DFT results

YZnGa [Imm2], -3% uniaxial strain along [001], other dimensions held by r2SCAN meta-GGA -> calculated Eg 0.00 eV
tetradymite-type Sb2SeTe2, biaxially strained by -1% in the (11-20) plane by rev-vdW-DF2 -> calculated Eg 0.00 eV [experimental value: unstrained Sb2SeTe2 (R-3m): band gap = 0.34 eV (296 K, optical transmission)]
monoclinic Hf3Si3N8 [C2] by evGW@r²SCAN -> calculated Eg 3.22 eV
monoclinic Ge2SeTe [Cm] by DFT-LDA -> calculated Eg 0.22 eV
tetragonal Pt4Co3Mo [I4/mmm] by DFT (PBEsol) -> calculated Eg 0.00 eV
orthorhombic InAl4P2Sb3 [Imm2] by HSE06 hybrid DFT -> calculated Eg 1.37 eV
tetragonal NbTa3Zr2N2 [P4mm], biaxially strained by -1.6% in the (001) plane by r²SCAN+SOC -> calculated Eg 0.00 eV
monoclinic Ge2H4O2SSe [Pc] by DSH -> calculated Eg 4.24 eV
monoclinic Cd4S3Te [Pm] by DFT-LDA -> calculated Eg 0.17 eV
tetragonal Sn2Ru [P4/mmm] by HSE06 hybrid DFT -> calculated Eg 0.00 eV
orthorhombic PdSiP2 [Ima2], same cell size and shape as NiSiP2 by PBEsol+DMFT -> calculated Eg 0.00 eV
trigonal MoNb4Si3C8 [P3m1], biaxially strained by -0.8% in the (0001) plane by HSE06 hybrid DFT -> calculated Eg 0.00 eV
As3SbSTe5 [R3m] by HSE06+D3(BJ) -> calculated Eg 0.24 eV
rhombohedral NbZr4CN4 [R3m], biaxially strained by +1.2% in the (0001) plane by r2SCAN meta-GGA -> calculated Eg 0.00 eV
orthorhombic SnMg2Se4 [Cmc2_1] by HSE06 hybrid DFT -> calculated Eg 0.79 eV
orthorhombic NiSi (nickel monosilicide) [Pmmn] by HSEsol -> calculated Eg 0.00 eV [experimental value: NiSi (Pnma): band gap = 0 eV (a metal, no gap)]